Calculated properties

At the r2SCAN level, monoclinic VIr$_{2}$Te$_{4}$Se$_{2}$ [No. 8] shows an atomic volume of 23 Å³ per atom.

At the HSE06 level, monoclinic Bi$_{2}$Te$_{2}$Se [No. 11] shows an atomic volume of 34 Å³ per atom.

According to BEEF-vdW, orthorhombic TaMnNi$_{3}$Rh$_{3}$ [No. 38] has an atomic volume of 13 Å³ per atom.

At the AM05 level, tetragonal Ti$_{3}$MoCo$_{2}$ [No. 123] shows an atomic volume of 14 Å³ per atom.

According to PET-OMAD-S (machine-learned potential), orthorhombic Zr$_{2}$V$_{2}$MoIr [No. 63] has an atomic volume of 16 Å³ per atom.

At the PBEsol level, tetragonal Ta$_{2}$TiO$_{6}$ [No. 136] (remark: doubtful) shows an atomic volume of 11 Å³ per atom.

At the r2SCAN level, monoclinic SnGe$_{2}$Si$_{3}$C$_{2}$ [No. 6] shows an atomic volume of 17 Å³ per atom.

At the PBEsol level, orthorhombic TiNb$_{2}$Co$_{8}$Al [No. 42] shows an atomic volume of 12 Å³ per atom.

At the r2SCAN level, hexagonal BaAlGaO$_{4}$ [No. 173] shows an atomic volume of 15 Å³ per atom.

According to r2SCAN, monoclinic BaPdIn [No. 12] has an atomic volume of 29 Å³ per atom.

According to PET-OMat-S (machine-learned potential), tetragonal SiC [No. 136] has an atomic volume of 11 Å³ per atom. Experimentally, SiC (R3m) has a volume of 10.33 Å³/atom (diffraction).

According to MACE-MPA-0 (machine-learned potential), Sc6Zr3S2O [C2/m] has an atomic volume of 20 Å³ per atom.